First-principles data

Q: What does r2SCAN meta-GGA give for SrMnO2 in Pmmn?
A: The shear modulus is 49 GPa and the Young modulus is 128 GPa.

Q: What does r2SCAN meta-GGA give for Hf6Ge in I4/mmm, No. 139?
A: The density is 12.18 g/cm³, the energy above the convex hull of competing phases is 196 meV per atom, the atomisation energy per atom is 6.12 eV per atom and the electronic density of states at the Fermi level N(EF) is 0.84 per eV per atom.

Q: What does r2SCAN meta-GGA give for Ba2Ge in P4/nmm, No. 129?
A: The atomic volume is 40.2 Å³/atom.
In the lab, Ba2Ge (Pnma) shows a volume of 38.42 Å³/atom (diffraction).

Task: estimate the r2SCAN meta-GGA result for WN2 in Fd-3m (no spin).
Answer: theoretical band gap 0.96 eV

Task: estimate the r²SCAN+rVV10 result for Ge3As2Se3 in P2, No. 3.
Answer: atomic volume 25.8 Å³/atom

Task: estimate the r2SCAN meta-GGA result for the (100) surface plane of Ag3Sn2Ge3P6 in I-43m, No. 217 (remark: may be polar).
Answer: surface energy 0.82 J m⁻²

Task: estimate the r2SCAN meta-GGA result for BiVO4 (BVO) in Cmce, No. 64.
Answer: density 7.62 g/cm³ and atomisation energy per atom 4.92 eV per atom
When BiVO4 (pucherite, Pbcn) is measured, the density is 6.63 g/cm³ (calculated from unit cell, X-ray).

Q: What does r²SCAN+U give for IrVO3 in P21, No. 4?
A: The magnetic moment is 0.21 Bohr magnetons per atom.

Task: estimate the SCAN result for Au2TaSbO6 in C2/m.
Answer: density 8.94 g/cm³

Task: estimate the r²SCAN+U+rVV10 result for VMoI6 in P42/m, No. 84.
Answer: density 4.95 g/cm³

Task: estimate the r2SCAN meta-GGA result for Ba3Cu2O5 in Cmcm, No. 63.
Answer: theoretical band gap 0.98 eV

Q: What does r2SCAN meta-GGA give for Nb8Mn12Be3Zn in P2/m, No. 10?
A: The density is 7.41 g/cm³, the atomisation energy per atom is 4.37 eV per atom and the electronic density of states at the Fermi level N(EF) is 0.767 per eV per atom.

Task: estimate the r²SCAN+U result for LaMnF6 in P4/nmm, No. 129.
Answer: theoretical minimum direct band gap 3.26 eV

Q: What does r2SCAN meta-GGA give for GeIrO4 in Cmmm, No. 65?
A: The ΔEf is -1.28 eV per atom.

Task: estimate the DFT (PBEsol) result for Ti2MnAl5 in P4/mmm, No. 123.
Answer: bulk modulus 122 GPa

Q: What does r2SCAN meta-GGA give for AgBBr4 in I-4, No. 82?
A: The bulk modulus is 12 GPa.

Q: What does r2SCAN meta-GGA give for Lu8Zr2V2Mo3Fe15 in R-3m, No. 166?
A: The atomic volume is 16.3 Å³/atom.

Task: estimate the r2SCAN meta-GGA result for Ti5C2S in P63mc, No. 186.
Answer: magnetic moment 0.00 Bohr magnetons per atom

Task: estimate the r2SCAN meta-GGA result for MgSiO3 (magnesium metasilicate) in Pnma, No. 62.
Answer: theoretical minimum direct band gap 5.86 eV
Experimentally, MgSiO3 (enstatite, Pbca) has a band gap of 8.8 eV (300 K, normal-incidence specular reflectance).

Q: What does r²SCAN+U give for Ba8Mn3Os4WO24 in R-3m (remark: the magnetic order is undecided)?
A: The largest local moment is 4.20 μB.

Q: What does r2SCAN meta-GGA give for BaVO3 in P63/mmc?
A: The largest local moment is 0.93 μB, the saturation magnetisation μ_0M_s is 0.09 T, the Fermi-level spin polarization magnitude is 100 % and the E(lowest non-FM order) − E(FM) is 22 meV per magnetic atom.

Q: What does r2SCAN meta-GGA give for the (10-14) surface plane of Ca3SeF4 in R-3m, No. 166?
A: The surface energy is 0.41 J m⁻².

Q: What does r2SCAN meta-GGA give for Pt4Ge in I4/mmm, No. 139?
A: The magnetic moment is 0.09 Bohr magnetons per atom.

Q: What does r2SCAN meta-GGA give for TiNb2Mn4Al in P4/mmm, No. 123?
A: The density is 6.60 g/cm³, the atomisation energy per atom is 4.37 eV per atom and the electronic density of states at the Fermi level N(EF) is 0.728 per eV per atom.